GaAl2N3 (space group Cm, monoclinic) (Cm order with 50% unlike pairs) was studied in r2SCAN meta-GGA, where its volume per atom equals 10.7 Å^3/atom.
C7Si (space group P3m1, trigonal) was studied in DFT (PBE), where its theoretical bandgap equals 1.27 eV.
TaZrN2 (space group P-6, hexagonal) was studied in MACE-MPA-0 (machine-learned potential), where its volume per atom equals 12.3 Å^3/atom.
Within PET-OMAD-S (machine-learned potential), MoReS2Te2 (space group Imm2) (+2.4% biaxial strain in the (001) plane) is found to have a volume per atom of 21.7 Å^3/atom.
Mg2GeSiO6 (space group R3) (-1% biaxial strain in the (0001) plane) was studied in DFT (PBEsol), where its strain energy per atom equals 2.970 meV per atom and its ⟨σ_∥⟩ (tension positive) equals -5.093 GPa.
Within AM05, a sheet of MnBi2S4 (+0.5% biaxial strain in its plane) is found to have a total magnetic moment per atom of 0.71 μ_B/atom.
Within DFT (PBE), SrPbNi4O6 (space group Cmmm, orthorhombic) is found to have a density of electronic states g(E) within roughly 0.4 eV on either side of the Fermi level of 0.572 states/eV per atom, a spin polarization near the Fermi level of -24.72 % and a maximum site-projected spin moment of 0.359 Bohr magnetons.
In3P2As (space group Imm2, orthorhombic) was studied in PET-MAD-S 1.6 (machine-learned potential), where its ΔE relative to the Pmm2 configuration equals -1.643 meV per atom.
Cs3BiSbBr9 (space group P3m1, trigonal) (+2.4% uniaxial strain along [1-100]) was studied in DFT (PBE), where its strain averaged over the two transverse directions equals -0.628 %.
Within PET-OMat-S (machine-learned potential), Pb6SSe2Te3 (space group P3m1) (remark: doubtful: it relaxed to a cell whose proportions differ from the given one's by over 8%) is found to have an E_form of -0.33 eV atom⁻¹.
Sn4GeSi3 (space group Pm, monoclinic) (-3% uniaxial strain along [010]) was studied in DFT (PBE), where its longest Si–X distance (X = first-shell neighbor) equals 2.744 Å and its strain averaged over the two transverse directions equals 0.834 %.
Zr2N (space group P42/mnm, tetragonal) was studied in PET-MAD-S 1.6 (machine-learned potential), where its volume per atom equals 16.2 Å^3/atom.
Pt3Ni3Sn2 (space group P-4m2, tetragonal) was studied in RPBE (remark: doubtful), where its density of electronic states g(E) within roughly 0.2 eV on either side of the Fermi level equals 0.421 states/eV per atom.
SnNbGe2 (space group P-4m2, tetragonal) was studied in DFT (PBE), where its E_form equals 0.52 eV atom⁻¹.
Within HSE06 hybrid DFT, w-BAs is found to have a theoretical bandgap of 1.86 eV. Measurements on BAs (cubic (zinc blende), F-43m) find a band gap of 1.82 eV (single crystal, 300 K, UV-visible absorption).
Within MACE-MPA-0 (machine-learned potential), B1 InN (+0.8% biaxial strain in the (001) plane) (remark: without LO-TO splitting) is found to have a top zone-centre optical mode of 242 cm-1. Measurements on InN (F-43m) find a highest zone-centre phonon of 457 cm⁻¹ (film, Raman scattering).
Within DFT-LDA, Pt2SSe3 (space group P21/m, monoclinic) is found to have a density of electronic states g(E) within roughly 0.4 eV on either side of the Fermi level of 0.235 states/eV per atom.
Within DFT (PBE), Ca4AlBi (space group P4mm, tetragonal) is found to have an E_form of -0.40 eV atom⁻¹.
GeSiO4 (space group C2) (+1.2% uniaxial strain along [100]) was studied in HSE06@PBE, where its theoretical bandgap equals 5.67 eV.
Nb4AlC3 (space group P63/mmc) was studied in revTPSS, where its density of electronic states g(E) within roughly 0.4 eV on either side of the Fermi level equals 0.290 states/eV per atom.
Within GLLB-SC, Zr3GeO8 (space group I-42m, tetragonal) is found to have a theoretical bandgap of 7.03 eV.
Within DFT (PBE), FePtPdNi (space group Pmmm, orthorhombic) (-2% uniaxial strain along [001]) is found to have a volume per atom of 13.6 Å^3/atom.
A 2D form of FeNiO4 was studied in DFT (PBEsol), where its total magnetic moment per atom equals 0.33 μ_B/atom.
MgCdZn2O4 (space group Amm2, orthorhombic) was studied in vdW-DF-cx, where its hole conductivity effective mass (directional harmonic mean) equals 0.565 mₑ.